Calculations on SiGe (No. 156) (ε_biax = +2.4% in the (0001) plane) with GFN1-xTB (tight binding) yield a V/N of 23.9 Å³ per atom. With r2SCAN meta-GGA, we obtain for PbHgTe2 (No. 166) (at p = 4 GPa) a density of states within about 0.2 eV of the Fermi energy of 0.318 states/eV per atom and a mean Fermi velocity ⟨vF⟩ of 7.100 10⁵ m/s. With DFT (PBEsol), we obtain for Ba2SrTi3O9 (No. 65) a formation enthalpy of -3.27 eV/atom. Calculations on TlBiTeSe (No. 123) with SevenNet-l3i5 (machine-learned potential) yield a V/N of 31.6 Å³ per atom. With DFT (PBE), we obtain for Pb2SbCl (No. 156) a computed minimum vertical band gap of 0.710 eV. With PW91, we obtain for Hf2TiCN2 (No. 107) (ε_biax = +0.5% in the (001) plane) a computed bandgap energy of 0.00 eV. With DFT (PBE), we obtain for PbAl2TiO6 (No. 121) (remark: doubtful) a reciprocal of the direction-averaged inverse hole effective mass of 0.789 m_e. Calculations on Ni7Ge2Si2 (No. 156) (at p = 4 GPa) with DFT (PBEsol) yield a unit cell dimension a of 3.863 angstrom, a c lattice constant of 9.706 angstrom, a volumetric mass density of 8.107 g/cm³, an average nearest-neighbor distance of 2.292 angstrom, a shortest bond length from Ge to its first coordination sphere of 2.230 angstrom and a largest Ge–ligand distance in the first coordination shell of 2.655 angstrom. Calculations on In3AlO6 (No. 146) (under uniaxial strain of -2.4% in the [0001] direction) with r2SCAN meta-GGA yield a computed minimum vertical band gap of 2.367 eV. With DFT (PBEsol), we obtain for Mo2CoNiSi2 (No. 166) (under uniaxial strain of +0.75% in the [11-20] direction) a V/N of 14.3 Å³ per atom. With SCAN, we obtain for TiTaVSi6 (No. 3) a formation enthalpy of -0.45 eV/atom. Calculations on PbVCSn (P3m1) with DFT-LDA yield a formation enthalpy of 0.83 eV/atom. With PET-OMat-S (machine-learned potential), we obtain for PbMgSSe (Pmm2) a formation enthalpy of -0.81 eV/atom. With r2SCAN+rVV10, we obtain for magnesia (MgO) (No. 129) a V/N of 15.5 Å³ per atom. Experimentally, MgO (Fm-3m) has a volume of 9.33 Å³/atom (diffraction). With rev-vdW-DF2, we obtain for Pb6PAs3 (R-3m) (+1.5% biaxial strain in the (0001) plane, other dimensions held) (remark: doubtful: the k-mesh, or the interpolation on it, may be too coarse) an electronic DOS g(EF) of 0.192 states/eV per atom. Calculations on GeSiN2O (No. 8) (under uniaxial strain of -1% in the [100] direction) with DFT-LDA yield an electron effective mass of 0.60 m_e. With SevenNet-0 (machine-learned potential), we obtain for InGa5P4 (No. 160) a lowest Γ-point phonon frequency excluding acoustic modes (imaginary reported as negative) of 33.78 cm^-1. With HSE06@PBE, we obtain for HfNF (No. 2) (ε_biax = +1% in the (001) plane) a computed bandgap energy of 4.19 eV. Calculations on Cs4HgNi3F12 (R-3m) with DFT (PBEsol) yield a largest local magnetic moment (spin contribution) of 1.662 Bohr magnetons. With PET-MAD-S 1.6 (machine-learned potential), we obtain for BaPtSi3 (No. 107) (under uniaxial strain of -1.5% in the [001] direction) a lowest Γ-point phonon frequency excluding acoustic modes (imaginary reported as negative) of 116.2 cm^-1. Calculations on TiMoSi2 (No. 25) (ε_biax = -1.5% in the (001) plane) with r2SCAN meta-GGA yield a V/N of 14.4 Å³ per atom. Calculations on Co3IrSi8 (No. 12) with DFT (PBEsol) yield an average nearest-neighbor distance at the 8-coordinate Ir site of 2.439 angstrom. With PBE+U, we obtain for KMn2As2O8 (R-3) a largest local magnetic moment (spin contribution) of 4.360 Bohr magnetons. With DFT (PBE), we obtain for NiMo (No. 10) a computed bandgap energy of 0.00 eV.